DFT results

Q: What does MACE-MPA-0 (machine-learned potential) give for intermetallic BaCu (P6₃/mmc)?
A: The formation energy is -0.07 eV/atom.

Q: What does MACE-MPA-0 (machine-learned potential) give for ordered In₀.₇₅Ga₀.₂₅Te (I422)?
A: The formation energy is -0.28 eV/atom.

Q: What does PET-OMAD-S (machine-learned potential) give for PbHg₂SeTe₂ (Imm2)?
A: The formation energy is -0.15 eV/atom.

Task: estimate the PET-MAD-S 1.6 (machine-learned potential) result for Pb₂SbI (P4/mmm).
Answer: formation energy -0.21 eV/atom

Q: What does PBEsol give for tantalum niobium tungsten selenide (Ta₂NbWSe₈) (P-1)?
A: The formation energy is -0.53 eV/atom.

Q: What does PBE+U give for K₂Co₂B₂O₇ (P-31c)?
A: The formation energy is -2.06 eV/atom.

Q: What does LDA give for silver selenide (AgSe₃) (P4/mmm)?
A: The formation energy is 0.10 eV/atom.

Q: What does PBE give for Hf4Al3 (P6/mmm) (remark: doubtful: it includes the strain energy of another functional's geometry)?
A: The formation energy is -0.38 eV/atom.

Q: What does SevenNet-0 (machine-learned potential) give for TaSbSe5 (Cmcm)?
A: The formation energy is -0.09 eV/atom.

Q: What does PBE give for In₄Ga₄P₅As₃ (P1)?
A: The formation energy is -0.29 eV/atom.

Q: What does r2SCAN give for α-ThSi₂?
A: The formation energy is -0.62 eV/atom.
In experiments on it, the formation enthalpy is -42 kcal/mol, or -0.607 eV/atom (Cc (tetragonal, α), 298 K).

Task: estimate the PET-OMat-S (machine-learned potential) result for niobium vanadium nitride (Nb₃V₂N₅) (R-3m).
Answer: formation energy -0.95 eV/atom

Task: estimate the PBE result for intermetallic Zr₂FeAl (Pbcm).
Answer: formation energy -0.27 eV/atom

Task: estimate the PBE result for Cd₂AsCl (R-3m).
Answer: formation energy -0.35 eV/atom

Q: What does LDA give for NaLaTi2O6 (P4/mmm)?
A: The formation energy is -3.46 eV/atom.

Q: What does r2SCAN give for Hf₂SnSiO₈ (I-4m2) (remark: doubtful: it includes the strain energy of another functional's geometry)?
A: The formation energy is -3.05 eV/atom.

Task: estimate the PET-MAD-S 1.6+D3(BJ) (machine-learned potential) result for K₂CdF₂Cl₂ (P4/mmm).
Answer: formation energy -2.38 eV/atom

Task: estimate the PBE+U result for potassium strontium iron oxide (KSrFeO₃) (Cmce).
Answer: formation energy -2.23 eV/atom

Task: estimate the PET-OMAD-S+D3(BJ) (machine-learned potential) result for InSbS₃ (C2/m).
Answer: formation energy -0.46 eV/atom

Q: What does PBEsol give for ε-FeSi?
A: The formation energy is -0.61 eV/atom.
In experiments on it, the formation enthalpy is -19.2 kcal/mol, or -0.416 eV/atom (298 K, listed as formation energy).

Task: estimate the LDA result for In₆P₅As (P-4m2).
Answer: formation energy -0.21 eV/atom

Q: What does r2SCAN give for HfGeSiO₆ (P2)?
A: The formation energy is -2.77 eV/atom.

Q: What does r2SCAN give for spinel Ni₃S₄?
A: The formation energy is -0.50 eV/atom.
When Ni3S4 (Fd-3m) is measured, the formation enthalpy is -301.1 kJ/mol, or -0.4458 eV/atom (298.15 K, assessed value in thermochemical tables).

Q: What does PBEsol give for VTa2NbO8 (Pm)?
A: The formation energy is -2.65 eV/atom.